HfScN2 [P4/mmm] was studied in AM05, where its density of states within about 0.4 eV of the Fermi level equals 0.200 states/eV per atom and its highest zone-centre vibration of the computed cell equals 523.9 cm⁻¹.
Within r²SCAN, Ni replacing Ag (site 2 of 4) in silver aluminum telluride AgAlTe2 [No. 6] (substituted fraction x = 1/8) is found to have a density of states within about 0.4 eV of the Fermi level of 0.416 states/eV per atom.
Within PBEsol, As substituting for Se in FeSe [P63/mmc] (25% As) is found to have a density of states within about 0.4 eV of the Fermi level of 1.034 states/eV per atom and a spin polarisation near the Fermi level of -27.42 %.
Within PBEsol, Br replacing O (next to 2 Ta and 1 W) in tantalum tungsten oxide TaWO4 [No. 65] (25% Br doping) is found to have a density of states within about 0.4 eV of the Fermi level of 0.417 states/eV per atom.
Within PBE, Fe2Ni3 [R-3m] is found to have a density of states within about 0.4 eV of the Fermi level of 1.225 states/eV per atom, a spin polarisation near the Fermi level of -49.32 % and a largest spin moment on one atom of 2.551 μB.
Sn replacing Ti in HfTiCO [No. 160] (substituted fraction x = 1/7) was studied in PBE, where its density of states within about 0.4 eV of the Fermi level equals 0.326 states/eV per atom.
Within optB88-vdW, Sb substituting for Ge in B20 RhGe [P213] (1 in 16) is found to have a density of states within about 0.4 eV of the Fermi level of 0.308 states/eV per atom.
Au replacing Pd in platinum palladium silicide PtPdSi [No. 12] (substituted fraction x = 1/8) was studied in LAK, where its density of states within about 0.4 eV of the Fermi level equals 0.304 states/eV per atom.
the zirconium tantalum boride ZrTaB4 [No. 191] was studied in LDA, where its density of states within about 0.4 eV of the Fermi level equals 0.230 states/eV per atom.
Within PBE, the cadmium tin selenide Cd2SnSe3 [No. 164] (remark: doubtful) is found to have a density of states within about 0.4 eV of the Fermi level of 0.091 states/eV per atom.
the hafnium titanium vanadium oxide HfTiV2O8 [No. 8] was studied in PBEsol, where its density of states within about 0.4 eV of the Fermi level equals 0.270 states/eV per atom, its spin polarisation near the Fermi level equals 89.39 % and its largest spin moment on one atom equals 0.776 μB.
Within PBE, P substituting for C in LaB2C2 [P4/mbm] (12.5% P) is found to have a density of states within about 0.4 eV of the Fermi level of 0.220 states/eV per atom.
Within revTPSS, hexagonal BaCoO3 is found to have a density of states within about 0.4 eV of the Fermi level of 0.412 states/eV per atom, a spin polarisation near the Fermi level of -82.83 % and a largest spin moment on one atom of 0.778 μB. Experimentally, it has an ordered moment of 0.53 μB (hexagonal, chains of face-sharing CoO6 octahedra, for Co, neutron powder diffraction).
Ge replacing Tl (site 5 of 5) in intermetallic Li6CdTl5 [No. 156] (substituted fraction x = 1/15) was studied in PBE, where its density of states within about 0.4 eV of the Fermi level equals 0.362 states/eV per atom.
Within LDA, Zr substituting for Hf in HfTa2C3 [I4/mmm] (20% Zr) is found to have a density of states within about 0.4 eV of the Fermi level of 0.296 states/eV per atom.
P substituting for C (site 5 of 5) in Hf5Nb3C8 [P4/mmm] (12.5% P) was studied in revPBE, where its density of states within about 0.4 eV of the Fermi level equals 0.270 states/eV per atom.
Within PBEsol, Ag replacing Ti (site 3 of 3) in titanium tantalum aluminum carbide Ti3Ta3Al2C4 [No. 156] (16.7% Ag doping) is found to have a density of states within about 0.4 eV of the Fermi level of 0.337 states/eV per atom.
Within PBEsol, O replacing C (next to 6 Mo) in ordered W0.25Mo0.75C [No. 194] (substituted fraction x = 1/16) is found to have a density of states within about 0.4 eV of the Fermi level of 0.291 states/eV per atom.
Within PW91, L10 AgAu [P4/mmm] is found to have a density of states within about 0.4 eV of the Fermi level of 0.273 states/eV per atom, a shear modulus (Hill average) of 27.28 GPa, a Young's modulus (Hill average) of 75.59 GPa and an energy of mixing from Ag and Au in the Fm-3m structure of -58.13 meV/atom.
Within PBE, Nb2CN [No. 156] is found to have a density of states within about 0.4 eV of the Fermi level of 0.613 states/eV per atom.
Hf2CN [No. 166] was studied in PBE, where its density of states within about 0.4 eV of the Fermi level equals 0.230 states/eV per atom.
PdCoO2 delafossite was studied in PBE, where its density of states within about 0.4 eV of the Fermi level equals 0.344 states/eV per atom.
Within LAK, TiTa4VC4 [C2/m] is found to have a density of states within about 0.4 eV of the Fermi level of 0.267 states/eV per atom.
Within PBEsol, Ag replacing Pt in hafnium iridium platinum silicide Hf2IrPtSi2 [No. 26] (substituted fraction x = 1/4) is found to have a density of states within about 0.4 eV of the Fermi level of 0.429 states/eV per atom.